First-principles data

According to r²SCAN, Rh₅Al₂As (rhodium aluminum arsenide) [#55] has an average Bader volume of Rh of 17.2 Å^3, an average Bader volume of Al of 5.4 Å^3 and an average Bader volume of As of 12.7 Å^3.

At the r²SCAN level, Sc₆GaAs₂ (scandium gallium arsenide) [#189] shows a magnetic moment of 0.67 μ_B/atom.

According to r²SCAN+U+rVV10 shifted to the HSE06 gap, fresnoite-type (NH₄)₂V₃O₈ has an ordinary index n_o at 589 nm (E ⊥ c) of 1.99 and a c-axis refractive index at 589 nm of 1.95.

At the r²SCAN+U level, MgNi₄O₈ (magnesium nickel oxide) [#166] shows a magnetic moment of 0.00 μ_B/atom.

According to r²SCAN+U, BaMnP2O7 [P21/c] has an n-type DOS effective mass of 0.61 m_0, an electron effective density of states (Nc) at 300 K of 1.2e+19 cm^-3, a splitting between the lowest CB and the next like-spin CB of 0.40 eV, a density-of-states mass m_d* for holes of 26 m_0, an effective density of states in the valence band at 300 K of 3.3e+21 cm^-3 and an energy offset ΔE to the next same-spin valence band of 0.00 eV.

According to r²SCAN, Sr₃Au₄Al₄ intermetallic [#71] has an unscreened free-carrier plasma energy ħω_p of 3.95 eV, a minimum unscreened ħω_p over polarizations of 3.67 eV, a lowest volume plasmon energy E_p of 12.91 eV, a quasi-static Q_LSPR (−ε_1/ε_2) at 633 nm of 0.33, an absorptance averaged over the solar spectrum in the opaque limit of 41 % and a visible light transmission (VLT) through a 10 nm film of 36 %.

At the r²SCAN level, Zr₂ON₂ [#139] shows a m* of holes parallel to the (001) plane of 0.49 m_0.

According to r²SCAN, CaPt₂Zn₉ intermetallic [#141] has an average Ca Bader charge of 1.43 e, an average Pt Bader charge of -1.25 e and an average Zn Bader charge of 0.12 e.

At the r²SCAN level, Sc₂MgGa intermetallic [#225] shows a bulk modulus of 69 GPa.

According to r²SCAN shifted to the HSE06 gap, Cs₃Li₂PbF₉ (cesium lithium lead fluoride) [#164] has a direct absorption onset at α = 1 μm⁻¹ of 4.97 eV, a calculated absorption edge offset above E_g of 0.42 eV, a direct absorption onset at α = 10 μm⁻¹ of 6.43 eV, an α at 589 nm (direct transitions only) of 0.00 per μm and a photovoltaic efficiency limit of a 0.5 μm film from direct optical transitions of 0.0 %.

At the r²SCAN level, B2 RbH shows a NN Rb–H separation of 3.09 Å.

According to r²SCAN, Sc₃Ni₈Cu intermetallic [#160] has an average Bader volume of Sc of 10.4 Å^3, an average Bader volume of Ni of 13.6 Å^3 and an average Bader volume of Cu of 13.9 Å^3.

According to r²SCAN+U, KNiFeF₆ (potassium nickel iron fluoride) [#149] has a μ_Ni of -1.75 μB, a μ_Fe of 4.09 μB and a μ_F of 0.06 μB.

Experiment gives TbN (Fm-3m) a bulk modulus of 176 GPa (high-pressure X-ray powder diffraction to 43 GPa). According to r²SCAN, rock-salt TbN (remark: 4f levels left out) has a hydrostatic pressure coefficient of the energy gap of -12.5 meV/GPa, a calculated volumetric deformation potential of the energy gap of 2.15 eV, a calculated a_V (lowest direct gap) of 3.10 eV and a K of 171 GPa.

At the r²SCAN level, AgAu₁₂In₆ intermetallic [#2] shows a NN Au–In separation of 2.77 Å, an Au–Au nearest-neighbor distance of 2.83 Å and a NN Ag–Au separation of 2.86 Å.

At the r²SCAN level, La₂PdAl intermetallic [#123] shows a cell volume per atom of 26.2 A^3/atom.

According to r²SCAN, Pu2Os3Si [R-3m] has an interband part of Im ε(ω) at a photon energy of 3 eV of 20 and an interband part of Im ε(ω) at a photon energy of 5 eV of 9.7.

At the r²SCAN level, CaSc₃Pd₈ intermetallic [#160] shows an avg. Im ε_inter for λ from 800 to 2500 nm of 46.

When Ba2MnWO6 (Fm-3m) is measured, the ordered moment is 4.5 μB (for Mn, give or take 0.1, at 2 K, by neutron diffraction, on a powder). According to r²SCAN+U, double perovskite Ba2MnWO6 [Fm-3m] has a largest sphere-integrated spin magnetic moment of 4.24 μB.

At the r²SCAN shifted to the HSE06 gap level, CaPH [#11] shows a calculated absorption edge offset above E_g of 1.36 eV, a direct absorption onset at α = 10 μm⁻¹ of 2.81 eV, an α at 589 nm (direct transitions only) of 0.22 per μm and a photovoltaic efficiency limit of a 0.5 μm film from direct optical transitions of 7.3 %.

At the r²SCAN level, Pa2AgAl3 [P63/mmc] shows an electronic DOS at the Fermi energy of 0.80 per eV per atom.

At the r²SCAN+rVV10 level, Cs2KAgO2 [Pnnm] shows an electron mass parallel to the a-axis of 0.60 m_0, a conduction-band effective mass along c of 0.70 m_0 and an electron effective mass along the b axis of 0.80 m_0.

According to r²SCAN+rVV10, La₄SnPSe₂ [#10] has a maximum ρλ over the transport axes of 31.5 ×10⁻¹⁶ Ω m².

According to r²SCAN+U, Y₂MgCrO₆ (yttrium magnesium chromium oxide) [#2] has a B/G of 2.09, a longitudinal wave speed c_L of 7.16 km/s, a transverse acoustic velocity of 3.87 km/s, an average speed of sound of 4.32 km/s, a Θ_D of 578 K and a theoretical minimum κ_L of 1.7 W/m·K.